Simulation summary

When YMnSi (space group P4/nmm) is calculated with PET-OMat-S (machine-learned potential), the volume is 18 Å³ per atom.
We ran DFT-PBEsol on SnSiS3 (space group R3c) and found that its volume is 26 Å³ per atom.
When bcc elemental silver is calculated with DFT-PBE, the volume is 18 Å³ per atom. As measured, Ag (Fm-3m) has a volume of 16.87 Å³/atom (diffraction).
We ran EAM (force field) on TaMo2 (space group Fmmm) and found that its volume is 16 Å³ per atom.
We ran DFT-PBE on ordered Ta0.5Nb0.5W3Si3Ge (space group Fmm2) and found that its volume is 15 Å³ per atom.
When tantalum(V) oxide (Ta2O5) (space group Cmmm) is calculated with DFT-PBE, the volume is 14 Å³ per atom. Measurements on Ta2O5 (Pmmm) find a volume of 12.73 Å³/atom (diffraction).
When ferroelectric orthorhombic hafnium dioxide is calculated with SevenNet-0 (machine-learned potential), the volume is 11 Å³ per atom. In experiments on HfO2 (P21/c), the volume is 11.53 Å³/atom (diffraction).
We ran rev-vdW-DF2 on ScGe2SbSe5 (space group P3m1) and found that its volume is 24 Å³ per atom.
When ordered Li2ScTa0.5Nb0.5S4 (space group C2/m) is calculated with PET-OMAD-S (machine-learned potential), the volume is 16 Å³ per atom.
When ordered In0.25Ga0.75P0.75As0.25 (space group P1) is calculated with DFT-PBEsol, the volume is 22 Å³ per atom.
We ran DFT (r2SCAN) on MgSb2O6 (space group P42/mnm) and found that its volume is 11 Å³ per atom. In experiments on it, the volume is 10.97 Å³/atom (diffraction).
We ran PBE+D3 on silver diphosphide (AgP2) (space group P21/c) and found that its volume is 19 Å³ per atom. As measured, it has a volume of 18.76 Å³/atom (diffraction).
We ran PET-OMAD-S (machine-learned potential) on ordered SnSi0.5Ge1.5N4 (space group Pm) and found that its volume is 13 Å³ per atom.
We ran SevenNet-0 (machine-learned potential) on Cs4Ga3BSe12 (space group P1) and found that its volume is 34 Å³ per atom.
When GaAs (space group R-3m) is calculated with rSCAN, the volume is 23 Å³ per atom. Experimentally, GaAs (F-43m) has a volume of 22.59 Å³/atom (diffraction).
We ran MACE-MPA-0 (machine-learned potential) on wurtzite HgTe (space group P63mc) and found that its volume is 37 Å³ per atom. When HgTe (F-43m) is measured, the volume is 33.85 Å³/atom (diffraction).
When CoAl7 (space group C2/m) is calculated with DFT-PBEsol, the volume is 15 Å³ per atom.
We ran DFT-PBEsol on LaSe (space group Immm) and found that its volume is 27 Å³ per atom. Experimentally, LaSe (Fm-3m) has a volume of 27.65 Å³/atom (diffraction).
We ran MACE-MPA-0+D3(BJ) (machine-learned potential) on ordered Cd0.8Hg0.2Te (space group Imm2) and found that its volume is 35 Å³ per atom.
We ran DFT (LDA) on monoclinic chromium trichloride and found that its volume is 20 Å³ per atom. In experiments on CrCl3 (P3212), the volume is 22.60 Å³/atom (diffraction).
When HfTa2W3C6 (space group Pm) is calculated with PET-OMat-S (machine-learned potential), the volume is 11 Å³ per atom.
We ran PET-MAD-S 1.6+D3(BJ) (machine-learned potential) on MgHg2Zn3O6 (space group C2) and found that its volume is 13 Å³ per atom.
When ordered W0.5Mo0.5STe (space group Cm) is calculated with r2SCAN+D3(BJ), the volume is 22 Å³ per atom.
When CeCo2Si2 (space group I4/mmm) is calculated with DFT-PBEsol, the volume is 15 Å³ per atom. In experiments on CeCo2Si2 (I4/mmm), the volume is 15.34 Å³/atom (diffraction).
When FePd (space group R-3m) is calculated with DFT-PBEsol, the volume is 13 Å³ per atom.
When θ-Al2O3 (space group C2/m) is calculated with WC, the volume is 9 Å³ per atom. In experiments on it, the volume is 9.37 Å³/atom (diffraction).
When ordered Ga0.8Al0.2P (space group R3m) is calculated with MACE-MPA-0 (machine-learned potential), the volume is 21 Å³ per atom.
We ran SevenNet-l3i5+D3(BJ) (machine-learned potential) on CdZnTe2 (space group R3m) and found that its volume is 31 Å³ per atom.
We ran MACE-MPA-0+D3(BJ) (machine-learned potential) on FeOCl-type titanium nitride bromide and found that its volume is 18 Å³ per atom. In experiments on it, the volume is 18.26 Å³/atom (diffraction).
We ran DFT-PBEsol on BaCl2 (space group P-62m) and found that its volume is 28 Å³ per atom. Experimentally, BaCl2 (Fm-3m) has a volume of 32.95 Å³/atom (diffraction).
We ran SevenNet-l3i5+D3(BJ) (machine-learned potential) on lanthanum oxide iodide (LaOI) (space group P4/nmm) and found that its volume is 26 Å³ per atom. When it is measured, the volume is 26.12 Å³/atom (diffraction).
We ran DFT (r2SCAN) on ordered In0.8Ga0.2Sb (space group Cm) and found that its volume is 34 Å³ per atom.